First-principles data

tetragonal Sc-Ag-In compound Sc₂AgIn in P4/mmm, No. 123 was studied in r2SCAN, where its volume equals 21.3 A^3/atom.

orthorhombic Y₅Ge₂Sb₂ in Cmce, No. 64 was studied in r2SCAN+rVV10, where its volume equals 26.2 A^3/atom.

rhombohedral Sr-Ag-In compound Sr₄Ag₂In in R3̄m, No. 166 was studied in r2SCAN, where its volume equals 35.0 A^3/atom.

Experimentally, Ba3AlP3 (Cmce) has a volume of 30.23 Å³/atom (200 K, diffraction). Within r2SCAN+rVV10, orthorhombic barium aluminum phosphide Ba₃AlP₃ in Pnma, No. 62 is found to have a volume of 29.8 A^3/atom.

tetragonal Cu₂CmO₄ in I4₁/a, No. 88 was studied in r2SCAN, where its volume equals 11.4 A^3/atom.

NaBeCrS3 in Cmcm was studied in r2SCAN, where its volume equals 17.5 A^3/atom.

orthorhombic Ca₃C₃Br₂ in Cmcm, No. 63 was studied in r2SCAN, where its volume equals 19.9 A^3/atom.

Within r2SCAN+U, monoclinic Ti₃Mn₃Te₂O₁₆ in Cm, No. 8 is found to have a volume of 12.1 A^3/atom.

Within r2SCAN+rVV10, orthorhombic manganese molybdenum sulfide MnMoS₄ in Cmm2, No. 35 is found to have a volume of 17.7 A^3/atom.

MoPd12Al3 in P4/mmm was studied in r2SCAN, where its volume equals 14.6 A^3/atom.

Within r2SCAN, tetragonal hafnium palladium antimonide HfPd₉Sb₂ in P4/mmm, No. 123 is found to have a volume of 16.1 A^3/atom.

La3Ag4Ga4 in Immm was studied in r2SCAN, where its volume equals 22.9 A^3/atom.

orthorhombic Sc-Au compound Sc₆Au₅ in Immm, No. 71 was studied in r2SCAN, where its volume equals 20.6 A^3/atom.

monoclinic Ta-Nb-Sn compound Ta₃NbSn in C2/c, No. 15 was studied in r2SCAN, where its volume equals 18.7 A^3/atom.

When Nd2(C2O4)3·6H2O (P-1) is measured, the volume is 10.37 Å³/atom (293 K, diffraction). Within r2SCAN+rVV10, triclinic Nd₂(C₂O₄)₃·6H₂O in P1̄, No. 2 is found to have a volume of 10.0 A^3/atom.

Within r2SCAN, tetragonal calcium nickel ruthenium germanide Ca₂Ni₄RuGe₃ in P4̄m2, No. 115 is found to have a volume of 16.0 A^3/atom.